## ZrMo₂O₈ (No. 12), Ta_Mo, 1/8 substitution
r2SCAN+rVV10 results
remark: doubtful: the cells may differ in a second way, such as a distortion that only some of them made, so their differences needn't come from the stated change
computed max. energy gap near E_F: 2.345 eV
computed HOMO-LUMO gap: 1.171 eV

## K4MnCl6 (Im-3m)
r2SCAN+rVV10 results
computed max. energy gap near E_F: 3.474 eV
computed HOMO-LUMO gap: 3.474 eV

## ReSSe (No. 119), Br_S, 1/8 substitution
HSE06 results
remark: doubtful
computed max. energy gap near E_F: 0.544 eV
measured: undoped ReSSe (alloy, P-1): optical gap 1.39 eV (exciton peak in optical absorption)

## breyite (CaSiO₃)
AM05 results
computed max. energy gap near E_F: 4.891 eV
computed HOMO-LUMO gap: 4.891 eV

## CaMgGe (No. 129), Geᵢ×, cell size N_atoms = 48
HSE06 results
remark: doubtful
computed max. energy gap near E_F: 0.208 eV
computed HOMO-LUMO gap: 0.208 eV

## Y₃NbO₇ (No. 20), V_Y× (7-fold site), cell size N_atoms = 44
r2SCAN+D3(BJ)-ATM results
computed max. energy gap near E_F: 2.172 eV
computed HOMO-LUMO gap: 0.765 eV

## Li₂SrSe₂ (No. 164), V_Sr×, cell size N_atoms = 30
HSE06 results
computed max. energy gap near E_F: 3.516 eV
computed HOMO-LUMO gap: 0.000 eV

## chalcopyrite CuGaTe₂ (No. 122)
HSEsol results
computed max. energy gap near E_F: 1.472 eV
computed HOMO-LUMO gap: 1.472 eV
measured: band gap 1.23 eV (chalcopyrite)

## SrHgO2 (R-3m)
HSE06 results
computed max. energy gap near E_F: 3.834 eV
computed HOMO-LUMO gap: 3.834 eV

## Ga₂AlPAs₂ (No. 5)
PBEsol results
computed max. energy gap near E_F: 1.224 eV
computed HOMO-LUMO gap: 1.224 eV

## CdZn₂S₃ (No. 160), Ga_Zn (site 1 of 2), 1/8 substitution
HSE06 results
computed max. energy gap near E_F: 1.895 eV
computed HOMO-LUMO gap: 0.000 eV

## Zn₂SnSi₂O₈ (No. 12), V_Si×, cell size N_atoms = 26
HSE06 results
remark: doubtful: the run may have ended in a false, metastable or unconverged electronic or spin state
computed max. energy gap near E_F: 1.731 eV
computed HOMO-LUMO gap: 0.000 eV

## Ga₄Al₃As₇ (No. 5), V_As× (site 4 of 4), cell size N_atoms = 56
HSE06 results
computed max. energy gap near E_F: 0.948 eV
computed HOMO-LUMO gap: 0.000 eV

## P2WO8, sheet
HSE06 results
computed max. energy gap near E_F: 2.903 eV
computed HOMO-LUMO gap: 2.903 eV

## H₃OBr, V_Br× in a sheet, cell size N_atoms = 35
HISS results
computed max. energy gap near E_F: 4.155 eV
computed HOMO-LUMO gap: 1.778 eV
total spin magnetic moment of the cell: 1 μB
maximum atom-resolved spin moment: 0.027 μB

## Mg2SiO4 (P-3m1)
HSEsol results
computed max. energy gap near E_F: 6.709 eV
computed HOMO-LUMO gap: 6.709 eV
measured: Mg2SiO4 (forsterite, olivine, Pnma): band gap 8.8 eV (approximate)

## Bi₂STeI₂, isolated sheet
HSEsol results
computed max. energy gap near E_F: 1.964 eV
computed HOMO-LUMO gap: 1.964 eV

## β-KSiH₃ (No. 62), Hᵢ×, cell size N_atoms = 40
HSE06 results
computed max. energy gap near E_F: 1.129 eV
computed HOMO-LUMO gap: 1.129 eV
total spin magnetic moment of the cell: 1 μB
maximum atom-resolved spin moment: 0.102 μB

## In6GaSnP6 (R3), far pair
HSE06 results
computed max. energy gap near E_F: 1.023 eV
computed HOMO-LUMO gap: 0.000 eV

## α-HgS, Fe_Hg, 1/12 substitution
HLE16 results
remark: doubtful
computed max. energy gap near E_F: 0.926 eV
measured: undoped HgS (hexagonal, P3121): band gap 2.0 eV (300 K)

## KAgCl₃ (No. 15)
r2SCAN results
computed max. energy gap near E_F: 3.196 eV
computed HOMO-LUMO gap: 0.000 eV

## Ca6GeO8 (Fm-3m)
HSE06 results
computed max. energy gap near E_F: 4.366 eV
computed HOMO-LUMO gap: 4.366 eV

## BaSn₂O₃ (No. 29)
rMS-RPBEl results
computed max. energy gap near E_F: 1.553 eV
computed HOMO-LUMO gap: 1.553 eV

## chalcopyrite AgGaS2 (I-42d), Sb substituting for Ga, 1 in 8
DD-r2SCANH results
computed max. energy gap near E_F: 1.913 eV
computed HOMO-LUMO gap: 1.913 eV
measured: undoped AgGaS2 (chalcopyrite, I-42d): band gap 2.64 eV

## Cd₃Hg₂ZnS₆ (No. 156), P_S (next to 4 Cd), 1/18 substitution
DD-r2SCANH results
remark: doubtful
computed max. energy gap near E_F: 1.098 eV
total spin magnetic moment of the cell: 0.000 μB
maximum atom-resolved spin moment: 0.068 μB

## cubic pyrochlore Ca₂Ta₂O₇, Se_O (next to 2 Ta), 1/28 substitution
MS0 results
computed max. energy gap near E_F: 1.912 eV
computed HOMO-LUMO gap: 1.912 eV

## Ag₂Ga₂Se₃Te (No. 5), Sb_Se (site 1 of 2), 1/12 substitution
HSE06 results
computed max. energy gap near E_F: 0.313 eV
computed HOMO-LUMO gap: 0.000 eV

## Ga₅AlN₆ (No. 21), Fᵢ×, cell size N_atoms = 24
HSE06 results
computed max. energy gap near E_F: 3.273 eV
computed HOMO-LUMO gap: 0.000 eV

## Mg₃Se₂Te (No. 9), As_Se (site 1 of 2), 1/16 substitution
mBJ results
computed max. energy gap near E_F: 2.127 eV
computed HOMO-LUMO gap: 1.005 eV

## FrCdCl₃ (No. 221), Zn_Cd, 1/8 substitution
HSEsol results
computed max. energy gap near E_F: 2.893 eV
computed HOMO-LUMO gap: 2.893 eV

## Na₂PdS₂ (No. 36), O_S (5-fold site), 1/20 substitution
HSE06 results
computed max. energy gap near E_F: 2.095 eV
computed HOMO-LUMO gap: 2.095 eV

## BeO (P42/mnm)
B3PW91 results
computed max. energy gap near E_F: 9.507 eV
computed HOMO-LUMO gap: 9.507 eV
measured: BeO (wurtzite, P63mc): band gap 10.6 eV